Simulation summary

Crystal; Space group; Case; Theory; Remark; Result; measured
CsRbCo2F8; P4/nmm, #129; -; PBE+U; -; magnetic moment 0.00 μ_B/atom; -
Mg3Cd3Sb4; P-42m, #111; P = 1.5 GPa; PET-MAD-S 1.6 (machine-learned potential); -; volume 28.9 Å^3/atom; -
CuAuZn2Ge2; R3m; -3% uniaxial strain along [0001], other dimensions held; optB88-vdW; -; theoretical VBM–CBM gap 0.00 eV; -
TaNbC2; P4/mmm, #123; -; RPBE; -; min. optical phonon freq. at Γ (imag. as negative) 171.9 cm^-1; -
Hf3TiS8; P2/m, #10; -; PBE+D3(BJ); -; "minimum first-shell distance around Hf 2.523 Å; distance from hafnium to the furthest atom in its first coordination sphere 2.530 Å"; -
CdAgPO4; Cmcm, #63; -0.5% (001) biaxial strain; PET-OMAD-S (machine-learned potential); -; "strain energy per atom 0.302 meV per atom; mean in-plane normal stress in the tension-positive convention -0.768 GPa"; -
β-plumbous oxide; Pbcm, #57; strained +6.75% in shear between [001] and [100]; CHGNet 0.3.0+D3(BJ) (machine-learned potential); -; "strain energy per atom 1.830 meV per atom; tangential stress 0.469 GPa"; -
SbInNi2O6; R3, #146; +1% (0001) biaxial strain; HSE03; -; magnetic moment 0.00 μ_B/atom; -
rock salt titanium(IV) carbide; Fm-3m, #225; P = 9 GPa; r2SCAN; without LO-TO splitting; highest phonon wavenumber at q = 0 (without LO–TO splitting) 543 cm^-1; -
SnSi5C6; Cm, #8; -; PBEsol; -; CBM effective mass 0.37 mₑ; -
zinc monosulfide; P63mc, #186; +0.8% (0001) biaxial strain; Stillinger-Weber (force field); -; volume 19.9 Å^3/atom; unstrained ZnS (16-layer polytype, P63mc): volume = 19.78 Å³/atom (diffraction)
VGeSi; Fdd2, #43; -; PBEsol; -; E_f -0.36 eV/atom; -